{"compound": "RhLaGe3", "space_group": "I4mm, no. 107", "system": "on the lattice of LaRhSi3", "method": "DFT (PBEsol)", "density of states within about 0.2 eV of the Fermi level [states/eV per atom]": 0.312}
{"compound": "Cu2LiRbBr6", "space_group": "I-4m2, no. 119", "system": "at 1.5 GPa", "method": "DFT (PBEsol)", "density of states within about 0.2 eV of the Fermi level [states/eV per atom]": 0.241}
{"compound": "Ir4SiPd", "space_group": "P-6m2, no. 187", "method": "DFT (PBEsol)", "density of states within about 0.2 eV of the Fermi level [states/eV per atom]": 0.861}
{"compound": "simple cubic antimony", "system": "at 2 GPa", "method": "PBE+D3(BJ)", "remark": "doubtful", "density of states within about 0.2 eV of the Fermi level [states/eV per atom]": 0.460}
{"compound": "D023 HfAl3", "space_group": "I4/mmm", "method": "DFT (PBE)", "density of states within about 0.2 eV of the Fermi level [states/eV per atom]": 0.289}
{"compound": "TiSrSi2", "space_group": "Pmc21, no. 26", "system": "at 8 GPa", "method": "DFT (PBEsol)", "density of states within about 0.2 eV of the Fermi level [states/eV per atom]": 0.731}
{"compound": "Hg2PCl", "space_group": "P3m1, no. 156", "method": "DFT (LDA)", "density of states within about 0.2 eV of the Fermi level [states/eV per atom]": 0.153, "mean Fermi velocity [10⁵ m/s]": 4.329}
{"compound": "cubic titanium carbide", "method": "RPBE", "density of states within about 0.2 eV of the Fermi level [states/eV per atom]": 0.149}
{"compound": "nickel", "method": "DFT (PBE)", "density of states within about 0.2 eV of the Fermi level [states/eV per atom]": 1.695, "mean Fermi velocity [10⁵ m/s]": 2.758, "spin polarisation near the Fermi level [%]": -79.49, "shear modulus (Hill average) [GPa]": 93.83, "Young's modulus (Hill average) [GPa]": 242.9, "elastic constant C11 [GPa]": 274.3, "measured": "shear modulus = 85.8 GPa, Young's modulus = 215 GPa (fcc), C11 = 250 GPa (298 K)"}
{"compound": "Pb3Si", "space_group": "P-6m2", "method": "DFT (LDA)", "density of states within about 0.2 eV of the Fermi level [states/eV per atom]": 0.576}
{"compound": "FeCo", "space_group": "P2/c, no. 13", "method": "DFT (LDA)", "density of states within about 0.2 eV of the Fermi level [states/eV per atom]": 1.341, "spin polarisation near the Fermi level [%]": -40.45, "largest spin moment on one atom [μB]": 2.314, "measured": "FeCo (CuZn type, Pm-3m): ordered moment = 3 μB (for Fe, ordered state)"}
{"compound": "MgNi2Ge", "space_group": "Fm-3m, no. 225", "system": "on the lattice of Ni2MgSn", "method": "DFT (PBE)", "density of states within about 0.2 eV of the Fermi level [states/eV per atom]": 0.632, "mean Fermi velocity [10⁵ m/s]": 5.015, "largest spin moment on one atom [μB]": 0.000}
{"compound": "Al2AgNi", "space_group": "R3m, no. 160", "method": "DFT (PBE)", "remark": "doubtful", "density of states within about 0.2 eV of the Fermi level [states/eV per atom]": 0.448}
{"compound": "CaCu5-type lanthanum pentanickel", "method": "DFT (r2SCAN)", "density of states within about 0.2 eV of the Fermi level [states/eV per atom]": 0.686, "spin polarisation near the Fermi level [%]": -55.60, "largest spin moment on one atom [μB]": 0.424}
{"compound": "Al3Ni5", "space_group": "Cmmm, no. 65", "method": "DFT (PBE)", "remark": "doubtful: the k-mesh, or the interpolation on it, may be too coarse", "density of states within about 0.2 eV of the Fermi level [states/eV per atom]": 0.473}
{"compound": "A15 trivanadium silicide", "system": "+2% biaxial strain in the (001) plane", "method": "DFT (PBEsol)", "density of states within about 0.2 eV of the Fermi level [states/eV per atom]": 1.394}
{"compound": "trichromium silicide", "space_group": "Pm-3n, no. 223", "system": "-1% biaxial strain in the (110) plane", "method": "SCAN", "density of states within about 0.2 eV of the Fermi level [states/eV per atom]": 0.634}
{"compound": "WTa", "space_group": "Cmmm, no. 65", "method": "RPBE", "density of states within about 0.2 eV of the Fermi level [states/eV per atom]": 0.720, "mean Fermi velocity [10⁵ m/s]": 6.543}
{"compound": "dicalcium nitride", "space_group": "R-3m, no. 166", "method": "r2SCAN+rVV10", "density of states within about 0.2 eV of the Fermi level [states/eV per atom]": 0.270, "mean Fermi velocity [10⁵ m/s]": 5.119}
{"compound": "Ti2PtPdSi4", "space_group": "Pm", "method": "revTPSS", "density of states within about 0.2 eV of the Fermi level [states/eV per atom]": 0.421}
{"compound": "TiNbSr2O6", "space_group": "P4/mmm, no. 123", "system": "+2.25% shear strain between [110] and [001]", "method": "optB88-vdW", "density of states within about 0.2 eV of the Fermi level [states/eV per atom]": 0.201, "energy relative to the unstrained cell [meV/atom]": 1.827, "shear stress [GPa]": 2.014}
{"compound": "NbSSe", "system": "2D sheet, on the lattice of MoSSe", "method": "DFT (LDA)", "density of states within about 0.2 eV of the Fermi level [states/eV per atom]": 0.919}
{"compound": "MoReS3Se", "space_group": "P3m1, no. 156", "method": "DFT (r2SCAN)", "density of states within about 0.2 eV of the Fermi level [states/eV per atom]": 0.377, "spin polarisation near the Fermi level [%]": 54.01, "largest spin moment on one atom [μB]": 0.679}
{"compound": "ordered W0.8Mo0.2N", "space_group": "P-6m2, no. 187", "system": "-1% biaxial strain in the (0001) plane", "method": "LAK", "density of states within about 0.2 eV of the Fermi level [states/eV per atom]": 0.504, "mean in-plane stress, positive in tension [GPa]": -6.890}